DFT results

Crystal  Symmetry  Case  experiment  Functional  Remark  Result
magnesium selenide  Cmcm, #63  -  -  G₀W₀@r2SCAN (with r2SCAN's spin-orbit coupling added)  -  theoretical lowest direct G₀W₀ quasiparticle gap including SOC 3.49 eV; smallest vertical gap minus band gap by single-shot GW including spin-orbit effects 0.00 eV
Ba₂CuO₃  Immm, #71  -  -  r2SCAN+rVV10  -  net spin moment 0.00 μ_B/atom
lead hafnium oxide  R3̄, #148  -  PbHfO3 (perovskite, Pbam): band gap 3.4 eV (optical measurement)  HSE06  -  theoretical direct band gap 4.89 eV; theoretical band-gap energy (incl. SOC) 3.73 eV
Y5Ge4Te  Pmmn  -  -  r2SCAN  -  net spin moment 0.00 μ_B/atom
Fe2Ni3  C2/m  -  -  r2SCAN  -  E_form -0.07 eV atom⁻¹
BiScO₄  I4₁md, #109  -  -  G₀W₀@r2SCAN  -  one-shot GW band gap 1.54 eV
Ta₆C₂NCl₆  C2/m, #12  -  -  r2SCAN+rVV10  -  net spin moment 0.00 μ_B/atom
ScHf₄Ir₂Cu₃Sn₅  C2, #5  -  -  r2SCAN  -  net spin moment 0.00 μ_B/atom
Sr₂Mg₂ON₂  R3̄m, #166  -  -  DD-r2SCANH with spin-orbit coupling  -  E_g^dir − E_g (DD-r2SCANH) 0.20 eV
CaVSi₂O₆  C2/c, #15  -  -  r2SCAN+U  -  mean atomic volume 11.3 A^3/atom
Hf3ZrO6  Cmm2  (021) surface  -  LDA  -  surface energy per unit area 1.88 J m⁻²
Ba₅V₃O₁₂F  P6₃/m, #176  -  -  r2SCAN  -  density 4.69 g/cm^3; ΔE vs. competing phases -3 meV/atom; E_coh per atom 6.02 eV atom⁻¹
Cu₂ReCl₆  R3̄, #148  -  -  HSE06  -  theoretical direct band gap 2.20 eV; theoretical band-gap energy (incl. SOC) 2.03 eV
Mn2Sc3AlO8  P4332  -  -  r2SCAN+U  without LO-TO splitting  maximum zone-center phonon frequency (no LO-TO splitting) 656 cm⁻¹
HfTi2O6  C2/m  -  -  r2SCAN  -  mean atomic volume 13.4 A^3/atom
Mg₂Sc₂Te₅  P6₃/mmc, #194  -  -  r2SCAN  -  theoretical bandgap 1.32 eV